DFT results

- CuH2K in C2/c, no. 15: r²SCAN enthalpy of formation -0.20 eV atom⁻¹
- V2RuB2 in P4/mbm: r²SCAN enthalpy of formation -0.67 eV atom⁻¹
- BePRb in P63/mmc, no. 194: HSE06 enthalpy of formation -0.43 eV atom⁻¹
- FeMn3Se5 in Cm, no. 8: r²SCAN enthalpy of formation -0.68 eV atom⁻¹
- AgSn2Te4Tm in Cmmm, no. 65: HSEsol enthalpy of formation -0.64 eV atom⁻¹
- CuNa2Sb in Cmcm, no. 63: HSEsol enthalpy of formation -0.37 eV atom⁻¹
- O12S3TcV in R3, no. 146: r²SCAN enthalpy of formation -1.57 eV atom⁻¹
- LiO4Rb2V in Cmc21, no. 36: PBE enthalpy of formation -2.25 eV atom⁻¹
- F4FeV in P21/c, no. 14: r²SCAN+U enthalpy of formation -2.77 eV atom⁻¹
- Co2Ga2S3Se2 in P-3m1, no. 164: r²SCAN enthalpy of formation -0.55 eV atom⁻¹
- Cl2CuNa3Se in R-3m, no. 166: r²SCAN+rVV10 enthalpy of formation -1.53 eV atom⁻¹
- MoN2 (molybdenum dinitride) in Fd-3m, no. 227: r²SCAN enthalpy of formation -0.12 eV atom⁻¹
- LiMnO2 in P21/c: r²SCAN+U enthalpy of formation -2.18 eV atom⁻¹ [expt.: LiMnO2 (Pmmn): formation enthalpy -839.4 kJ/mol, or -2.175 eV/atom (powder, 300 K)]
- AlLiO4Si in Imma, no. 74: r²SCAN enthalpy of formation -2.94 eV atom⁻¹ [expt.: AlLiO4Si (eucryptite): formation enthalpy -2123.3 kJ/mol (298.15 K)]
- KCaMoS3 in C2/m: r²SCAN enthalpy of formation -1.42 eV atom⁻¹
- K4Ni3O6 in C2/m, no. 12: r²SCAN enthalpy of formation -1.40 eV atom⁻¹
- NaOCN (sodium cyanate) in P212121, no. 19: PBE enthalpy of formation -0.92 eV atom⁻¹
- C2N2Pd in Fdd2, no. 43: r²SCAN+rVV10 enthalpy of formation 0.38 eV atom⁻¹ [expt.: C2N2Pd (phase not stated): formation enthalpy 52.1 kcal/mol (298 K)]
- As2SSe2 in R-3m, no. 166: r²SCAN+rVV10 enthalpy of formation -0.11 eV atom⁻¹
- BaGe2S5 in Fd-3m, no. 227: r²SCAN enthalpy of formation -1.00 eV atom⁻¹
- Ac3As4Cu3 in C2/m, no. 12: r²SCAN+rVV10 enthalpy of formation -1.03 eV atom⁻¹
- Pb3Sr in R-3m, no. 166: r²SCAN enthalpy of formation -0.42 eV atom⁻¹
- F3InMg in Pm-3m, no. 221: HSE06 enthalpy of formation -2.81 eV atom⁻¹
- Fe2Ge2Sc in I4/mmm, no. 139: PBE enthalpy of formation -0.38 eV atom⁻¹
- CmBO3 in P21: r²SCAN enthalpy of formation -3.17 eV atom⁻¹
- FeGaS3 in Cm, no. 8: r²SCAN+rVV10 enthalpy of formation -0.62 eV atom⁻¹
- LaO6Pd2 in P-31m, no. 162: r²SCAN enthalpy of formation -1.32 eV atom⁻¹
- ordered W0.5Mo0.5C in Pmm2, no. 25: r²SCAN enthalpy of formation -0.17 eV atom⁻¹
- BaZnAs2 in Imm2: r²SCANh enthalpy of formation -0.90 eV atom⁻¹
- CoCrO5V in C2/c, no. 15: r²SCAN enthalpy of formation -2.10 eV atom⁻¹
- Au4MgRb in Cmmm, no. 65: r²SCAN enthalpy of formation -0.35 eV atom⁻¹
- Cl12MnMo2 in R-3, no. 148: r²SCAN+U+rVV10 enthalpy of formation -1.01 eV atom⁻¹